Calculated properties

When double perovskite Ba2ScNbO6 [Fm-3m] (at 8 GPa) is calculated with SCAN+rVV10, the volume per atom is 13 A^3/atom.
We ran PET-OMAD-S (machine-learned potential) on MgLi4P2 [P42/mnm, no. 136] and found that its volume per atom is 15 A^3/atom.
We ran mBEEF on LiTiIrSi [F-43m, no. 216] and found that its volume per atom is 13 A^3/atom.
We ran r2SCAN on Ni6Ge2Si [P-6, no. 174] and found that its volume per atom is 11 A^3/atom.
When La4CuAl [P4/mmm, no. 123] is calculated with PBEsol, the volume per atom is 27 A^3/atom.
We ran r²SCAN+SOC on Pd3Te2 [R32, no. 155] and found that its volume per atom is 22 A^3/atom.
We ran PET-OMat-S (machine-learned potential) on Pd3InSnSe2 [R-3m] and found that its volume per atom is 21 A^3/atom.
When niobium oxydibromide [C2, no. 5] is calculated with r²SCAN+D3(BJ)-ATM, the volume per atom is 23 A^3/atom.
We ran OFR2 on TiGe [P4/mmm, no. 123] and found that its volume per atom is 15 A^3/atom.
We ran PET-OMAD-S (machine-learned potential) on AlInV2O8 [C2/m, no. 12] and found that its volume per atom is 12 A^3/atom.
When ScInSe2 [P63/mmc] (+1% biaxial strain in the (0001) plane) is calculated with r²SCAN-L, the volume per atom is 26 A^3/atom.
We ran PBEsol on Mg2CdO3 [P42/mmc, no. 131] and found that its volume per atom is 16 A^3/atom.
We ran HISS on Ba3SrO4 [Cmmm, no. 65] and found that its volume per atom is 20 A^3/atom.
We ran r²SCAN+D3(BJ) on RuNO2F6 [Cmmm, no. 65] (pressurized to 6 GPa) and found that its volume per atom is 11 A^3/atom.
We ran PET-OMat-S (machine-learned potential) on MoNi2Al [P4/mmm] and found that its volume per atom is 13 A^3/atom.
We ran r2SCAN on Ca4Bi2O [I4/mmm] and found that its volume per atom is 26 A^3/atom.
We ran MS1 on Ba3GeO5 [P-43m, no. 215] and found that its volume per atom is 19 A^3/atom.
We ran HSE06 on Hg4SSe3 [Cm, no. 8] and found that its volume per atom is 29 A^3/atom.
We ran SG4 on HfPtNiZn [Imm2] and found that its volume per atom is 15 A^3/atom.
We ran r²SCAN+D3(BJ) on Pt2Br5ClI2 [Cm] and found that its volume per atom is 28 A^3/atom.
We ran r2SCAN on Fr2Cs3RbH6 [Cm, no. 8] and found that its volume per atom is 32 A^3/atom.
We ran TM on BaHfP2 [C2/m, no. 12] and found that its volume per atom is 24 A^3/atom.
We ran HSE06 on LaYSc2Au4Si4 [C2/m] and found that its volume per atom is 20 A^3/atom.
When barium monotelluride [R3m, no. 160] is calculated with AM05, the volume per atom is 43 A^3/atom. Measurements on BaTe (Fm-3m) find a volume of 42.62 Å³/atom (diffraction).
When NaAg4Br5 [I4/mmm] (-1.6% biaxial strain in the (001) plane) is calculated with GFN1-xTB (tight binding), the volume per atom is 24 A^3/atom.
We ran PET-MAD-S 1.6 (machine-learned potential) on Ba2TeO [P4/mmm, no. 123] and found that its volume per atom is 35 A^3/atom. Experiment gives Ba2TeO (P4/nmm) a volume of 31.49 Å³/atom (200 K, diffraction).
We ran MACE-MPA-0 (machine-learned potential) on SnPb2CGe2 [I-4m2, no. 119] and found that its volume per atom is 26 A^3/atom.
We ran r2SCAN on BaSrMg4In2Ga2 [Amm2, no. 38] and found that its volume per atom is 27 A^3/atom.
When Zr4RhCu [Cmmm, no. 65] is calculated with rev-vdW-DF2, the volume per atom is 19 A^3/atom.
When BaClBr [Pnma, no. 62] is calculated with PET-OMAD-S (machine-learned potential), the volume per atom is 32 A^3/atom.
We ran GAM on CaZn2AlSi [I-4m2] and found that its volume per atom is 18 A^3/atom.
When AgBiF4 [I41/amd, no. 141] ((001) plane strained biaxially by +2.4%) is calculated with PBEsol, the volume per atom is 15 A^3/atom.